Calculated properties

compound; space group; system; theory; remark; result; expt.
rhombohedral Pt2AgB; R3m; -; vdW-DF3-opt2; -; "electronic density of states near the Fermi level (within about 0.2 eV) 0.241 states/eV per atom; average Fermi velocity 6.910 10⁵ m/s"; -
BaIr; R-3m; at 4 GPa; r2SCAN meta-GGA; doubtful; electronic density of states near the Fermi level (within about 0.2 eV) 0.760 states/eV per atom; -
trigonal K2SnSTe2; P3m1; -; WC; -; electronic density of states near the Fermi level (within about 0.2 eV) 0.653 states/eV per atom; -
cubic CaCd3; Pm-3m; -; r2SCAN meta-GGA; -; "electronic density of states near the Fermi level (within about 0.2 eV) 0.545 states/eV per atom; average Fermi velocity 8.536 10⁵ m/s; direction-averaged Drude plasma frequency 7.535 eV; direction-averaged resistivity scaling figure of merit (ρ0λ) 9.033 10⁻¹⁶ Ω m²"; -
LaScNi2Ga2; P-3m1; on the lattice of LaScNi2Sn2; DFT (PBEsol); doubtful: a control may not isolate what it is meant to, or may not be quite as described; "electronic density of states near the Fermi level (within about 0.2 eV) 0.998 states/eV per atom; direction-averaged Drude plasma frequency 3.043 eV; free-carrier plasma energy in the ab plane 3.319 eV; c-axis Drude plasma frequency 2.397 eV; direction-averaged resistivity scaling figure of merit (ρ0λ) 16.89 10⁻¹⁶ Ω m²; ρ0λ within the basal plane 15.60 10⁻¹⁶ Ω m²"; -
trigonal ordered Zr0.5Ti0.5Se1.5Te0.5; P3m1; -; DFT-LDA; -; electronic density of states near the Fermi level (within about 0.2 eV) 0.257 states/eV per atom; -
orthorhombic La2PtCu; Amm2; -; r2SCAN meta-GGA; -; "electronic density of states near the Fermi level (within about 0.2 eV) 0.904 states/eV per atom; average Fermi velocity 3.957 10⁵ m/s"; -
orthorhombic W2RuNi; Pmm2; -; r2SCAN-L; doubtful: the average over energy may be far from the value at the Fermi level itself, and can even change the other way; electronic density of states near the Fermi level (within about 0.2 eV) 0.934 states/eV per atom; -
monoclinic Sr2Ag3In; Cm; -; r2SCAN+D3(BJ); -; electronic density of states near the Fermi level (within about 0.2 eV) 0.564 states/eV per atom; -
hexagonal BaCdGe; P63/mmc; -; r2SCAN+rVV10; -; electronic density of states near the Fermi level (within about 0.2 eV) 0.132 states/eV per atom; -
TaGe2; P6222; +2.25% shear strain between [0001] and [1-100]; DFT (PBEsol); -; "electronic density of states near the Fermi level (within about 0.2 eV) 0.371 states/eV per atom; energy relative to the unstrained structure 2.671 meV/atom; shear stress σs 2.403 GPa"; -
hexagonal La2CuNiSb2; P-6m2; -; HISS+SOC; -; electronic density of states near the Fermi level (within about 0.2 eV) 0.674 states/eV per atom; -
PtGe2; Pnnm; -; HSE12s; -; electronic density of states near the Fermi level (within about 0.2 eV) 0.293 states/eV per atom; -
orthorhombic FeAl (iron monoaluminide); Imma; (001) in-plane biaxial strain of +3%; WC; -; "electronic density of states near the Fermi level (within about 0.2 eV) 0.740 states/eV per atom; average Fermi velocity 3.147 10⁵ m/s; spin polarization near the Fermi level -47.45 %; highest spin magnetic moment among all atomic sites 2.048 μB"; unstrained FeAl (Pm-3m): ordered moment = 0 μB (for Fe)
tetragonal YInCu; I4mm; -; r2SCAN+SOC; -; "electronic density of states near the Fermi level (within about 0.2 eV) 0.566 states/eV per atom; average Fermi velocity 5.307 10⁵ m/s"; -
rhombohedral NbBSe; R-3m; uniaxial [1-100] strain of +1.5%, laterally clamped; HSE06+D3(BJ); -; "electronic density of states near the Fermi level (within about 0.2 eV) 0.164 states/eV per atom; energy relative to the unstrained structure 2.919 meV/atom; stress along the uniaxial loading direction (positive for tension) 4.591 GPa"; -
tetragonal CaPd2GeSi; I4mm; -; OFR2; -; electronic density of states near the Fermi level (within about 0.2 eV) 0.520 states/eV per atom; -
MoTa2W3; P-3m1; -; HSE06 hybrid DFT; -; electronic density of states near the Fermi level (within about 0.2 eV) 0.403 states/eV per atom; -
SnCdS2; P4/mmm; -; mBEEF; -; electronic density of states near the Fermi level (within about 0.2 eV) 0.147 states/eV per atom; -
hexagonal LuIr; P63/mmc; uniaxial [0001] strain of +2.4%, laterally clamped; HSE06 hybrid DFT; -; "electronic density of states near the Fermi level (within about 0.2 eV) 0.435 states/eV per atom; average Fermi velocity 3.756 10⁵ m/s; energy relative to the unstrained structure 7.465 meV/atom; stress along the uniaxial loading direction (positive for tension) 4.204 GPa"; -
trigonal Ti3S4Se2; P3m1; -; HSE06+D3(BJ); -; electronic density of states near the Fermi level (within about 0.2 eV) 0.098 states/eV per atom; -
cubic CuZnIn; F-43m; -; HSE06 hybrid DFT; -; "electronic density of states near the Fermi level (within about 0.2 eV) 0.290 states/eV per atom; average Fermi velocity 14.73 10⁵ m/s"; -
orthorhombic YRuIr; Imma; (001) in-plane biaxial strain of -1.5%; r2SCAN meta-GGA; -; "electronic density of states near the Fermi level (within about 0.2 eV) 0.902 states/eV per atom; energy relative to the unstrained structure 5.379 meV/atom; direction-averaged in-plane stress σip (positive for tension) -3.260 GPa"; -
tetragonal MoNi4; I4/m; (001) in-plane biaxial strain of +1.5%; DFT (PBEsol); -; "electronic density of states near the Fermi level (within about 0.2 eV) 1.007 states/eV per atom; energy relative to the unstrained structure 3.957 meV/atom; direction-averaged in-plane stress σip (positive for tension) 3.839 GPa"; -
hexagonal Ti4GaB2S; P-6m2; -; r2SCAN meta-GGA; -; electronic density of states near the Fermi level (within about 0.2 eV) 0.457 states/eV per atom; -
monoclinic ordered MgLaAuSi1.5Ge0.5; C2; -; HISS; -; electronic density of states near the Fermi level (within about 0.2 eV) 0.256 states/eV per atom; -
tetragonal LaNiRuSn2; I-4m2; -; LDA (VWN); -; electronic density of states near the Fermi level (within about 0.2 eV) 0.852 states/eV per atom; -
cubic LaAu4Zn; F-43m; constrained to the LaPt4Zn lattice; HISS; -; electronic density of states near the Fermi level (within about 0.2 eV) 0.408 states/eV per atom; -
monoclinic TiSn2Se6; C2/m; under uniaxial strain of -3.6% in the [010] direction; r2SCAN+D3(BJ); -; "electronic density of states near the Fermi level (within about 0.2 eV) 0.182 states/eV per atom; energy relative to the unstrained structure 11.12 meV/atom; stress along the uniaxial loading direction (positive for tension) -3.602 GPa"; -
orthorhombic VWCN; Pmn21; -; HSEsol; -; electronic density of states near the Fermi level (within about 0.2 eV) 0.067 states/eV per atom; -
La2NiGaC; P4/mmm; -; DFT-LDA; -; electronic density of states near the Fermi level (within about 0.2 eV) 0.922 states/eV per atom; -
VNbMoP3; R3; +1.6% biaxial strain in the (0001) plane; DFT-LDA; -; "electronic density of states near the Fermi level (within about 0.2 eV) 0.472 states/eV per atom; energy relative to the unstrained structure 5.790 meV/atom; direction-averaged in-plane stress σip (positive for tension) 4.306 GPa"; -